According to r²SCAN, HfFe5 (F-43m) has a lattice constant a of 6.838 Å, a density of 9.508 g/cm³, a mean distance to the nearest neighbour of 2.551 Å, a shortest distance from Fe to its first shell of neighbours of 2.409 Å and a longest distance from Fe to its first shell of neighbours of 2.961 Å. According to HSE06, KYIn$_{2}$Cl$_{6}$ (#146) has a lattice constant a of 7.788 Å, a lattice constant c of 19.58 Å, a density of 2.763 g/cm³, a mean distance to the nearest neighbour of 2.796 Å and a mean distance from Cl to its nearest neighbour of 2.648 Å. According to HSE06, AgMn$_{2}$InTe$_{4}$ (#121) ((001) in-plane biaxial strain of -1.5%) has a lattice constant a of 6.371 Å, a lattice constant c of 12.97 Å, a density of 5.315 g/cm³, a mean distance to the nearest neighbour of 2.764 Å, a shortest distance from In to its first shell of neighbours of 2.799 Å and a longest distance from In to its first shell of neighbours of 2.799 Å. At the r²SCAN level, In$_{2}$GaBSb$_{4}$ (#25) shows a lattice constant a of 4.290 Å, a lattice constant b of 8.604 Å, a lattice constant c of 6.255 Å, a density of 5.734 g/cm³, a mean distance to the nearest neighbour of 2.535 Å and a mean distance from Sb to its nearest neighbour of 2.439 Å. According to r²SCAN, Ru2Rh2Co (Immm) has a lattice constant a of 2.662 Å, a lattice constant b of 3.712 Å, a lattice constant c of 13.27 Å, a density of 11.82 g/cm³ and a mean distance to the nearest neighbour of 2.555 Å. At the r²SCAN level, AgInSn (I4mm) shows a lattice constant a of 3.247 Å, a lattice constant c of 13.05 Å, a density of 8.242 g/cm³ and a mean distance to the nearest neighbour of 3.036 Å. At the r²SCAN level, Hf3TiRh2 (P4mm) shows a lattice constant a of 3.203 Å, a lattice constant c of 10.39 Å, a density of 12.29 g/cm³, a mean distance to the nearest neighbour of 2.778 Å and a mean distance from Ti to its 14 nearest neighbours of 3.003 Å. At the r²SCAN level, Ba$_{2}$Au (#164) shows a lattice constant a of 4.762 Å, a lattice constant c of 7.719 Å, a density of 5.167 g/cm³, a mean distance to the nearest neighbour of 3.267 Å and a mean distance from Ba to its 3 nearest neighbours of 3.267 Å. At the r²SCAN level, MgY$_{2}$F$_{8}$ (#12) (under uniaxial strain of -1.5% in the [010] direction) shows a lattice constant a of 9.396 Å, a lattice constant b of 6.909 Å, a lattice constant c of 4.573 Å, a density of 4.176 g/cm³, a mean distance to the nearest neighbour of 2.041 Å and a shortest distance from Mg to its first shell of neighbours of 1.897 Å. According to r²SCAN, Ti2ZnGe3 (Amm2) has a lattice constant a of 3.668 Å, a lattice constant b of 3.671 Å, a lattice constant c of 13.97 Å, a density of 6.691 g/cm³, a mean distance to the nearest neighbour of 2.613 Å and a shortest distance from Ti to its first shell of neighbours of 2.619 Å. According to r²SCAN, Mg2Ni3Si (R-3m) has a lattice constant a of 4.947 Å, a lattice constant c of 10.98 Å, a density of 5.411 g/cm³ and a mean distance to the nearest neighbour of 2.445 Å. As measured, it has a = 5.004, c = 11.089 Å. At the r²SCAN level, alpha-VIr (under uniaxial strain of +1.2% in the [010] direction) shows a lattice constant a of 5.713 Å, a lattice constant b of 6.809 Å, a lattice constant c of 2.803 Å, a density of 14.81 g/cm³, a mean distance to the nearest neighbour of 2.489 Å and a shortest distance from Ir to its first shell of neighbours of 2.649 Å. When VIr (Cmmm) is measured, a = 5.791, b = 6.756, c = 2.796 Å (diffraction, on the paper's own axes). At the PBEsol level, stannite Cu$_{2}$ZnSnSe$_{4}$ shows a lattice constant a of 5.661 Å, a lattice constant c of 11.31 Å, a density of 5.747 g/cm³, a mean distance to the nearest neighbour of 2.417 Å, a shortest distance from Sn to its first shell of neighbours of 2.593 Å and a longest distance from Sn to its first shell of neighbours of 2.593 Å. In the lab, Cu2ZnSnSe4 (I-42m) shows a = 5.688, c = 11.338 Å (diffraction) and a density of 5.67 g/cm³ (stannite, 298 K). According to r²SCAN, Mo$_{2}$IrNi (#47) has a lattice constant a of 2.706 Å, a lattice constant b of 3.881 Å, a lattice constant c of 5.300 Å, a density of 13.21 g/cm³ and a mean distance to the nearest neighbour of 2.621 Å. At the r²SCAN level, B3PAsSb (Cm) (+1.6% uniaxial strain along [100]) shows a lattice constant a of 11.56 Å, a lattice constant b of 3.423 Å, a lattice constant c of 4.869 Å, a density of 4.972 g/cm³, a mean distance to the nearest neighbour of 2.039 Å and a shortest distance from Sb to its first shell of neighbours of 2.216 Å. At the HSE06 level, SrRuTeO6 (P312) (-0.8% uniaxial strain along [0001]) shows a lattice constant a of 5.225 Å, a lattice constant c of 5.338 Å, a density of 5.425 g/cm³, a mean distance to the nearest neighbour of 2.004 Å, a shortest distance from Ru to its first shell of neighbours of 1.985 Å and a longest distance from Ru to its first shell of neighbours of 1.985 Å.